First-principles data

tetragonal YTaCu2Si4 (P4mm, No. 99) by DFT (LDA) -> density of electronic states g(E) within roughly 0.2 eV on either side of the Fermi level 0.281 states/eV per atom
Cu3Au-type Ni3Mn by DFT-PBEsol -> density of electronic states g(E) within roughly 0.2 eV on either side of the Fermi level 1.051 states/eV per atom, spin polarization near the Fermi level 3.77 %, largest atomic spin magnetic moment 3.243 Bohr magnetons [experimental value: ordered moment = 3.5 μB (for Mn, roughly)]
Zr3N2 (R-3c), -1.5% biaxial strain in the (10-10) plane by DFT-PBEsol -> density of electronic states g(E) within roughly 0.2 eV on either side of the Fermi level 0.406 states/eV per atom, strain energy 8.882 meV/atom, average in-plane stress (σxx + σyy)/2 (tensile > 0) -6.638 GPa
tetragonal NbRe3 (P4/mmm, No. 123) by DFT-PBE -> density of electronic states g(E) within roughly 0.2 eV on either side of the Fermi level 0.877 states/eV per atom, average Fermi velocity 5.474 10⁵ m/s